Simulation summary

crystal & space group & case & measured & functional & remark & result \\
\hline
Ca2NbWO6 & P21/c & at 600 K & - & r²SCAN+U & - & κ$_L$ 2.8 W/m·K; monoisotopic lattice thermal conductivity 2.8 W/m·K; lattice thermal conductivity of a polycrystal with 100 nm grains 2.4 W/m·K; phonon thermal diffusivity D$_{ph}$ 0.89 mm²/s; C$_V$ per unit volume 3.17 MJ/(m³ K); heat-capacity-weighted anharmonic phonon linewidth as a percentage of frequency 5.1 \\
InGa$_3$O$_6$ & Cm, no. 8 & 600 K & - & r2SCAN & - & κ$_L$ 2.2 W/m·K; monoisotopic lattice thermal conductivity 2.2 W/m·K; lattice thermal conductivity of a polycrystal with 100 nm grains 2.0 W/m·K; phonon thermal diffusivity D$_{ph}$ 0.67 mm²/s; C$_V$ per unit volume 3.27 MJ/(m³ K); heat-capacity-weighted anharmonic phonon linewidth as a percentage of frequency 6.3 \\
rutile SnO2 & P42/mnm & at 300 K & thermal conductivity = 55 W/(m K) (rutile, in the basal plane), thermal conductivity = 51.4 W/(m K) (tetragonal, single crystal, along c, 298 K, laser flash) & r2SCAN & - & a-axis phonon thermal conductivity κ$_{ph}$ 39 W/m·K; lattice thermal conductivity along the b axis 39 W/m·K; κ$_L$,c 60 W/m·K \\
orthorhombic NdMnO$_3$ & - & 300 K & - & r²SCAN+U & - & κ$_L$ 6.6 W/m·K; monoisotopic lattice thermal conductivity 6.6 W/m·K; lattice thermal conductivity of a polycrystal with 100 nm grains 4.4 W/m·K; phonon thermal diffusivity D$_{ph}$ 2.4 mm²/s; C$_V$ per unit volume 2.76 MJ/(m³ K); heat-capacity-weighted anharmonic phonon linewidth as a percentage of frequency 1.9 \\
Ba$_2$Si$_3$O$_8$ & P2$_1$/c, no. 14 & 600 K & - & r2SCAN & - & κ$_L$ 1.2 W/m·K; monoisotopic lattice thermal conductivity 1.2 W/m·K; lattice thermal conductivity of a polycrystal with 100 nm grains 1.1 W/m·K; phonon thermal diffusivity D$_{ph}$ 0.50 mm²/s; C$_V$ per unit volume 2.30 MJ/(m³ K); heat-capacity-weighted anharmonic phonon linewidth as a percentage of frequency 6.3 \\
Zr$_3$Pd$_4$Bi$_2$Sb$_2$ & I$\bar{4}$2m, no. 121 & 300 K & - & r2SCAN & - & κ$_L$ 6.3 W/m·K; monoisotopic lattice thermal conductivity 6.3 W/m·K; lattice thermal conductivity of a polycrystal with 100 nm grains 3.0 W/m·K; phonon thermal diffusivity D$_{ph}$ 3.7 mm²/s; C$_V$ per unit volume 1.69 MJ/(m³ K); heat-capacity-weighted anharmonic phonon linewidth as a percentage of frequency 0.64 \\
Cu$_2$Cr$_3$HfS$_8$ & Pmna, no. 53 & 300 K & - & r2SCAN & metallic, and in good metals electrons carry most of the heat; the lattice part leaves out scattering by electrons, so may be too high & a-axis phonon thermal conductivity κ$_{ph}$ 8.2 W/m·K; lattice thermal conductivity along the b axis 7.1 W/m·K; κ$_L$,c 8.1 W/m·K \\
CaRh2O4 & Pnma & at 600 K & - & r2SCAN & - & κ$_L$ 6.2 W/m·K; monoisotopic lattice thermal conductivity 6.3 W/m·K; lattice thermal conductivity of a polycrystal with 100 nm grains 4.9 W/m·K; phonon thermal diffusivity D$_{ph}$ 1.8 mm²/s; C$_V$ per unit volume 3.54 MJ/(m³ K); heat-capacity-weighted anharmonic phonon linewidth as a percentage of frequency 3.8 \\
CuGePS & R3m, no. 160 & 300 K & - & r2SCAN & - & a-axis phonon thermal conductivity κ$_{ph}$ 20 W/m·K; lattice thermal conductivity along the b axis 20 W/m·K; κ$_L$,c 17 W/m·K \\
MnSO4 & Cmcm & at 300 K & - & r²SCAN+U & - & a-axis phonon thermal conductivity κ$_{ph}$ 5.0 W/m·K; lattice thermal conductivity along the b axis 3.1 W/m·K; κ$_L$,c 3.6 W/m·K \\
chalcopyrite NaPN$_2$ & - & 600 K & - & r2SCAN & - & a-axis phonon thermal conductivity κ$_{ph}$ 8.8 W/m·K; lattice thermal conductivity along the b axis 8.8 W/m·K; κ$_L$,c 8.0 W/m·K \\
MgInAlS$_4$ & I$\bar{4}$, no. 82 & 300 K & - & r2SCAN & - & a-axis phonon thermal conductivity κ$_{ph}$ 7.2 W/m·K; lattice thermal conductivity along the b axis 7.2 W/m·K; κ$_L$,c 9.5 W/m·K \\
Ba$_2$BiFeS$_5$ & Pnma, no. 62 & 300 K & - & r²SCAN+rVV10 & - & κ$_L$ 1.5 W/m·K; monoisotopic lattice thermal conductivity 1.5 W/m·K; lattice thermal conductivity of a polycrystal with 100 nm grains 1.0 W/m·K; phonon thermal diffusivity D$_{ph}$ 1.0 mm²/s; C$_V$ per unit volume 1.46 MJ/(m³ K); heat-capacity-weighted anharmonic phonon linewidth as a percentage of frequency 2.4 \\
BiSbSe$_3$ & Pnma, no. 62 & 300 K & BiSbSe3 (alloy, Pnma): thermal conductivity = 0.6 W/(m K) (300 K) & r²SCAN+rVV10 & - & a-axis phonon thermal conductivity κ$_{ph}$ 0.78 W/m·K; lattice thermal conductivity along the b axis 2.1 W/m·K; κ$_L$,c 0.38 W/m·K \\
Zn$_2$SnSiN$_4$ & I$\bar{4}$, no. 82 & 300 K & - & r2SCAN & - & κ$_L$ 41 W/m·K; monoisotopic lattice thermal conductivity 45 W/m·K; lattice thermal conductivity of a polycrystal with 100 nm grains 12 W/m·K; phonon thermal diffusivity D$_{ph}$ 17 mm²/s; C$_V$ per unit volume 2.45 MJ/(m³ K); heat-capacity-weighted anharmonic phonon linewidth as a percentage of frequency 0.76 \\
SrSnGeO$_5$ & C2/c, no. 15 & 600 K & - & r2SCAN & - & a-axis phonon thermal conductivity κ$_{ph}$ 2.3 W/m·K; lattice thermal conductivity along the b axis 2.2 W/m·K; κ$_L$,c 2.0 W/m·K \\